Simulation summary

| Crystal | Symmetry | Case | experiment | Functional | Remark | Result |
|---|---|---|---|---|---|---|
| iron vanadate | Cmmm | - | FeVO4 (P-1): density = 3.6 g/cm³ | DFT (LDA) | - | D_calc 5.320 g/cm^3; ⟨dNN⟩ 1.854 Å; lattice parameter a 6.215 Å; lattice constant b 6.249 Å; cell length c 2.745 Å; average Fe-site bond length (6 nearest neighbors) 1.850 Å |
| magnesium aluminate spinel | - | (001) in-plane biaxial strain of -1% | unstrained MgAl2O4 (Fd-3m): static permittivity = 8.5 (ceramic, microwave frequency) | DFT-PBEsol | - | static relative permittivity 8 |
| zinc-blende AlP | F-43m | - | zone-centre TO phonon = 439.4 cm⁻¹ (zincblende, single crystal) | SevenNet-l3i5 (machine-learned potential) | without LO-TO splitting | top zone-centre optical mode 394 1/cm |
| L12 TiCo3 | Pm-3m | at 16 GPa | TiCo3 (Pm-3m) at ambient pressure: a = 3.612 Å (295 K) | DFT-PBEsol | - | lattice parameter a 3.465 Å; D_calc 8.966 g/cm^3; ⟨dNN⟩ 2.450 Å; minimum first-shell coordination distance d_min of Co 2.450 Å; largest Co–ligand distance in the first coordination shell 2.450 Å; volume change -7.434 % |
| hafnium zirconium nitride HfZr₅N₆ | C2/m | uniaxial strain ∥ [010]: +0.5% | - | CHGNet 0.3.0 (machine-learned potential) | - | volume per atom 12 A^3/atom |
| magnesium zirconate | Cm | - | - | HSE06@PBE | - | theoretical energy gap 4.9 eV |
| A15 Nb3Pt | Pm-3n | at 8 GPa | Nb3Pt (Pm-3n) at ambient pressure: volume = 17.16 Å³/atom (diffraction) | DFT-PBE | - | volume per atom 17 A^3/atom |
| ordered Hg₀.₆Zn₀.₄S₀.₆Se₀.₄ | Cm | - | - | PET-OMat-S (machine-learned potential) | - | bulk modulus 52 GPa |
| Li2LuCl5 | I4/m | - | - | DFT (LDA) | - | D_calc 3.570 g/cm^3; ⟨dNN⟩ 2.349 Å; lattice parameter a 8.068 Å; cell length c 5.231 Å; average Lu-site bond length (6 nearest neighbors) 2.561 Å |
| GeO₆Si₂ | C222 | (001) in-plane biaxial strain of -0.8% | - | BLYP | - | effective mass of electrons 1.35 m_e |
| V2SeTe3 | P3m1 | - | - | DFT (LDA) | - | net magnetization 0.3 μB per atom |
| barium scandium niobium oxide Ba₂ScNbO₆ | P4/mmm | - | - | DFT-r2SCAN | - | formation enthalpy -3.4 eV per atom |
| Y3PbC | Pm-3m | - | - | SCAN | - | electronic DOS in a window of about ±0.2 eV centered on the Fermi energy 0.449 states/eV per atom; shear modulus (VRH average) 63.24 GPa; Hill Young's modulus EH 151.4 GPa; elastic modulus C11 179.8 GPa; elastic modulus C12 34.89 GPa; elastic modulus C44 57.75 GPa |
| calcium scandium niobium oxide Ca₂ScNbO₆ | Pmm2 | - | - | MACE-MPA-0+D3(BJ) (machine-learned potential) | - | bulk modulus 106 GPa |
| molybdenum rhenium sulfide MoReS₄ | P-3m1 | - | - | rev-vdW-DF2 | - | electronic DOS in a window of about ±0.4 eV centered on the Fermi energy 0.469 states/eV per atom |
| Mn2Co3Ni3 | P-4m2 | -1% uniaxial strain along [001] | - | DFT-PBE | doubtful | spin polarisation near the Fermi level 14.94 % |